Computed values

gallium selenide, 2D sheet / LDA / electron affinity 4.0 eV
Ni3Sb2Sn2 (No. 12), (001)-oriented surface, slab thickness = 5.1 Å / PBEsol / mean NN distance 2.520 Å / extent of the slab's atomic coordinates along the surface normal 3.021 Å / minimum interatomic distance 2.495 Å
AlBN2 (No. 156), (11-20)-oriented surface, slab thickness = 5.7 Å / r2SCAN+rVV10 / E_vac − E_VBM 5.3 eV
Mg2O4Pt (No. 74), silver-for-magnesium substitution (4-fold site), site fraction 1/8 / PBE (remark: doubtful: the moment doesn't fit the electron count, so bands are partly filled on this k-mesh) / total spin magnetic moment of the cell 0.871 Bohr magnetons / largest single-site spin moment (m_max) 0.227 Bohr magnetons
Hf7ZrCN7 (P1), neutral N vacancy (site 1 of 7), 32-atom cell, from the pure elements / PBEsol (remark: doubtful) / formation energy 3.3 eV
Br2Cs3I2Rb (No. 166), (10-10)-oriented surface, slab thickness = 7.4 Å / PBEsol0 / electron affinity 1.3 eV
S2Se2SnZr (No. 6), 2D sheet, 1 layer thick / PBEsol / calculated energy band gap 0.0 eV
GeN4SiSn (No. 6) / PBEsol / a-axis lattice constant 8.008 Å / cell length b 3.127 Å / c-axis lattice parameter 8.048 Å
L21 InMnNi2, (110)-oriented surface, slab thickness = 8.6 Å / LDA / electron work function 4.5 eV
S2Sb2Te, 2D sheet / HSE06+D3(BJ) (remark: doubtful: it includes the strain energy of another functional's geometry) / alloy formation energy referenced to the corresponding Sb2Te3 and Sb2S3 sheets 28.44 meV per atom
ZrSb, (001) film, about 8 Å thick, with Pb for the outermost Sb / r2SCAN / electronic DOS in a window of about ±0.2 eV centered on the Fermi energy 0.761 states/eV per atom
Si3Sn (No. 1) / PBE / electronic DOS in a window of about ±0.4 eV centered on the Fermi energy 0.128 states/eV per atom
rock-salt cadmium oxide, (001)-oriented surface, slab thickness = 21.2 Å / PBE (remark: doubtful: it includes the strain energy of another functional's geometry) / surface energy σ 0.4 J/m^2 [measured: CdO (Fm-3m): mean surface energy = 0.5 J/m² (rough surface enthalpy from heat of dissolution of powder, heat of solution calorimetry)]
CInZr2 MAX phase, neutral indium vacancy, 32-atom supercell, elemental reference states / PET-OMat-S (machine-learned potential) / formation energy 2.2 eV
Ge2MoSi2W (No. 12) / r2SCAN (remark: doubtful: it includes the strain energy of another functional's geometry) / formation energy per atom -0.2 eV atom⁻¹
GePb2SiSn2 (No. 156) / PBEsol / mean atomic volume 32 A^3/atom
zirconium carbosulfide MAX phase, selenium-for-sulfur substitution, site fraction 1/8 / r2SCAN / electronic DOS in a window of about ±0.4 eV centered on the Fermi energy 0.230 states/eV per atom
FeH6Sr2 (No. 225), (111)-oriented surface, slab thickness = 8.6 Å / TPSS (remark: doubtful) / E_vac − E_VBM 2.3 eV
Mg3Pb3S5Se (No. 156), indium-for-lead substitution (site 3 of 3), site fraction 1/12 / vdW-DF2 / total spin magnetic moment of the cell 0.995 Bohr magnetons / largest single-site spin moment (m_max) 0.243 Bohr magnetons
cadmium chloride, 2D sheet / HSEsol / calculated maximum gap around the Fermi energy 5.395 eV / calculated ε(lowest unoccupied) − ε(highest occupied) 5.395 eV
tungstenite (tungsten disulfide) (No. 194), neutral sulfur on the tungsten site, 24-atom supercell, W-rich conditions / LDA (remark: doubtful: it includes the strain energy of another functional's geometry) / formation energy 7.1 eV
Al2InN3 (No. 36), (110)-oriented surface, slab thickness = 9.8 Å / PBE / calculated energy band gap 1.6 eV
Ag4O4W (No. 139), (001)-oriented surface, slab thickness = 9.7 Å / PBE / electron affinity 3.8 eV
As2O7Si (No. 14) / PBEsol (remark: doubtful) / reciprocal of the direction-averaged inverse hole effective mass 2.333 m_e
As4CZr4 (No. 139), (100)-oriented surface, slab thickness = 4.6 Å / PBE / electron affinity 3.8 eV
Ga2PSb (No. 31), (100)-oriented surface, slab thickness = 8.3 Å / PBE / mean NN distance 2.432 Å / extent of the slab's atomic coordinates along the surface normal 7.112 Å / minimum interatomic distance 2.325 Å
IrO4Ru (No. 113), antimony-for-iridium substitution, site fraction 1/4 / LAK / electronic DOS in a window of about ±0.4 eV centered on the Fermi energy 0.424 states/eV per atom
yttrium tantalate (No. 119), neutral oxygen vacancy (next to 1 Ta and 2 Y), 30-atom supercell, elemental reference states / revTPSS (remark: doubtful: it includes the strain energy of another functional's geometry) / formation energy 6.3 eV
InGaN2 (Pmc21) / PBEsol / calculated maximum gap around the Fermi energy 0.353 eV / calculated ε(lowest unoccupied) − ε(highest occupied) 0.353 eV [measured: In0.5Ga0.5N (alloy, wurtzite, P63mc): band gap = 1.75 eV (film, 295 K, optical absorption)]
chalcopyrite CuAlSe2 (I-42d), (110) surface, 10.0 Å film / r2SCAN0 / calculated direct gap Eg,dir 3.367 eV [measured: bulk CuAlSe2 (chalcopyrite, I-42d): band gap = 2.67 eV (298 K)]
AuCu3-type In3Y / r2SCAN (remark: doubtful) / electronic DOS in a window of about ±0.4 eV centered on the Fermi energy 0.363 states/eV per atom
Hg2SSe (No. 8), (010)-oriented surface, slab thickness = 4.3 Å / PBE / E_vac − E_VBM 5.4 eV